According to PBEsol, FeRuV2 (space group P4/mmm) ((1+1) SL) has a calculated band gap of 0.00 eV. At the v2-sregTM level, Ag2AuPt (space group R3m) shows a calculated band gap of 0.00 eV. At the SOGGA level, L21 Co2SnTi shows a calculated band gap of 0.00 eV. At the r²SCAN level, CNZr2 (space group Pmmm) ((3+3) SL) shows an elastic Debye temperature of 722.7 K. At the MACE-MPA-0 (machine-learned potential) level, Si2V (space group I4/mmm) shows a formation energy of -0.43 eV/atom. As measured, Si2V (P6222) has a formation enthalpy of -125.52 kJ/mol (298 K). According to r2SCAN+rVV10, Ge2SSe3Sn2 (space group Pm) ((2+2) SL) has a formation energy of -0.34 eV/atom. According to SevenNet-l3i5 (machine-learned potential), C2NbV (space group Pmmm) ((3+3) SL) has a volume of 10.3 Å³/atom. According to EAM (force field), B19 TiAu (space group Pmma) has a volume of 17.9 Å³/atom. When TiAu (Pm-3m) is measured, the volume is 17.23 Å³/atom (diffraction). According to HSE06, BiGd2O2 (space group I4/mmm) has a volume of 20.9 Å³/atom. According to SCAN, Al2Cu4NbTi (space group P4/mmm) ((1+1) SL) has a magnetic moment of 0.11 μB/atom. According to SevenNet-0 (machine-learned potential), Sc4RuCuAgGa (space group R3m) (1 + 1 superlattice) has a formation energy of -0.50 eV/atom. According to PET-OMAD-S (machine-learned potential), Al3SbTe2 (space group I4/mmm) has a shear modulus (Hill average) of 32.64 GPa, a Young's modulus (Hill average) of 83.58 GPa, an elastic constant C11 of 100.3 GPa, an elastic constant C12 of 52.70 GPa, an elastic constant C13 of 35.50 GPa and an elastic constant C33 of 123.2 GPa.